La2ScZn3 (space group P63/mmc) by r²SCAN → mean atomic volume 23.0 Å^3/atom
Cs2Na2BaF7 (space group C2/m) by r²SCAN → mean atomic volume 18.2 Å^3/atom
tetragonal Tl2TeBr6 (space group #128) by r²SCAN+rVV10 → mean atomic volume 32.4 Å^3/atom [experimental value: volume = 33.10 Å³/atom (diffraction)]
rhombohedral Rh5Sr2B2 (space group #166) by r²SCAN → mean atomic volume 15.7 Å^3/atom
orthorhombic Zn5Au5Ba2 (space group #47) by r²SCAN → mean atomic volume 21.1 Å^3/atom
rhombohedral Y8Si3Te4Se (space group #166) by r²SCAN+rVV10 → mean atomic volume 27.0 Å^3/atom
triclinic AuBiRb2Cl6 (space group #1) by r²SCAN+rVV10 → mean atomic volume 31.1 Å^3/atom
tetragonal Ba4Sb2O (space group #107) by r²SCAN+rVV10 → mean atomic volume 36.0 Å^3/atom [experimental value: Ba4Sb2O (I4/mmm): volume = 33.55 Å³/atom (diffraction)]
GaSnPo (space group R-3m) by r²SCAN+rVV10 → mean atomic volume 33.6 Å^3/atom
Ca5Pt2Sb (space group I4/mcm) by r²SCAN → mean atomic volume 27.5 Å^3/atom
rhombohedral IrBaSi2 (space group #166) by r²SCAN → mean atomic volume 21.8 Å^3/atom
Li3InBr6 (space group C2/c) by r²SCAN+rVV10 → mean atomic volume 24.6 Å^3/atom